Computed values

Ag in Fm-3m
functional: SevenNet-l3i5 (machine-learned potential)
volume: 18.1 Å³ per atom
lab value: volume 17.05 Å³/atom (293 K, diffraction)

TiCoGe2Si2 in R3m
functional: DFT (PBE)
calculated band gap: 0.00 eV

Sr2CrN3 in P-1, at 6 GPa
functional: DFT (PBEsol)
volume: 14.4 Å³ per atom
lab value: Sr2CrN3 (P-1) at ambient pressure: volume 15.60 Å³/atom (173 K, diffraction)

cubic CsPbBr3 in Pm-3m
functional: PBE+D3(BJ)
calculated smallest direct gap: 1.553 eV